[DFT-r2SCAN] BaSrYCu4O8 (Amm2): volume = 13.1 Å³ per atom
[r²SCAN+U] manganese monoxide (MnO) (P6_3/mmc, no. 194), (10-12) surface: surface energy = 1.16 J/m²
[DFT-r2SCAN] InTa3N6 (Ibca): energy of formation = -0.92 eV per atom
[r²SCAN+rVV10] SrCdSn (P6_3mc, no. 186): shear modulus = 32 GPa, Young's modulus = 77 GPa
[r²SCAN+rVV10] rutile-type ZrO2 (P42/mnm): volume = 12.8 Å³ per atom [lab value: ZrO2 (P21/c): volume = 11.70 Å³/atom (diffraction)]
[derived from G0W0 from HSE06] BePdW2O8 (P4_2/m, no. 84), start: HSE06: widening of HSE06's gap by G0W0 = 1.41 eV
[r²SCAN+U] Fe7Mo3O18 (P4_2/mcm, no. 132): density = 4.84 g/cm³, energy above competing phases = 92 meV/atom
[DFT-r2SCAN] (101) tetragonal hafnium dioxide surface: surface energy = 1.31 J/m²
[DFT-r2SCAN] Sc2FeNi4AlB2 (P4/mbm): volume = 11.4 Å³ per atom
[r²SCAN+rVV10] AgCu3S8 (C2/m, no. 12): computed band gap = 0.00 eV
[DFT-r2SCAN] ThScNi (Ima2): bulk modulus = 71 GPa
[DFT-PBEsol] (0001) V6CSb2Te2 surface (R-3m, no. 166): work function = 4.72 eV
[r²SCAN+rVV10] BiMo2O7 (P-1, no. 2): computed band gap = 0.68 eV
[DFT-r2SCAN] FeRu4Si (P-6m2, no. 187): density = 10.27 g/cm³, energy above competing phases = 270 meV/atom, cohesive energy = 5.79 eV/atom, states at Fermi level = 0.74 per eV per atom
[DFT-r2SCAN] Hf2TaC2N (R-3m): density = 13.61 g/cm³, energy above competing phases = 67 meV/atom, cohesive energy = 8.03 eV/atom, states at Fermi level = 0.33 per eV per atom
[DFT-r2SCAN] Mo7N24 (Im-3m, no. 229): net moment = 0.00 μB per atom
[DFT-r2SCAN] half-Heusler ScNiSb (F-43m): shear modulus = 74 GPa, Young's modulus = 183 GPa
[DFT-r2SCAN] CaAs2Se4 (C2/c, no. 15): net moment = 0.00 μB per atom
[r²SCAN+U] Cu3Ni2Re2O12 (Pn-3, no. 201): energy of formation = -1.35 eV per atom
[r²SCAN+rVV10] La2ZnNiS5 (Pnma): density = 4.79 g/cm³, energy above competing phases = 75 meV/atom, cohesive energy = 5.05 eV/atom
[r²SCAN+rVV10] YGaMoO6 (P21/c): volume = 14.6 Å³ per atom
[r²SCAN+rVV10] Mn2VS4 (I4/mmm, no. 139): net moment = 0.00 μB per atom
[DFT-r2SCAN] SrCu4O3 (Cm, no. 8): computed band gap = 0.00 eV
[r²SCAN+U] Na6Mn2GaO3F7 (P3m1, no. 156): net moment = 0.00 μB per atom